Simulation summary

| Compound | Space group | Case | observed | Method | Result |
|---|---|---|---|---|---|
| hexagonal NbB2 | - | +1.5% shear strain between [11-20] and [0001] | - | optPBE-vdW | reflectance at 589 nm 73.67 %; optical constant n at 589 nm 1.751; optical constant k at λ = 589 nm 4.362; optical constant n at 193 nm 2.389; optical constant k at λ = 193 nm 2.328 |
| Be3Hg5S7Se | P3m1 | - | - | PET-OMat-S (machine-learned potential) | C44 18.68 GPa; Poisson's ratio (Voigt–Reuss–Hill average) 0.361; vL (polycrystal) 3.541 km/s; shear sound speed (polycrystalline) 1.651 km/s; Debye temperature from elastic wave velocities 196.7 K |
| C2HgN2O2 | Cmce | - | optical gap = 4.4 eV (optical measurement) | CAM-B3LYP | calculated smallest valence-to-conduction band gap at the same k-point 8.023 eV |
| C6H6N2OS2 | P21 | at 2 GPa | - | rVV10 | calculated bandgap 1.49 eV |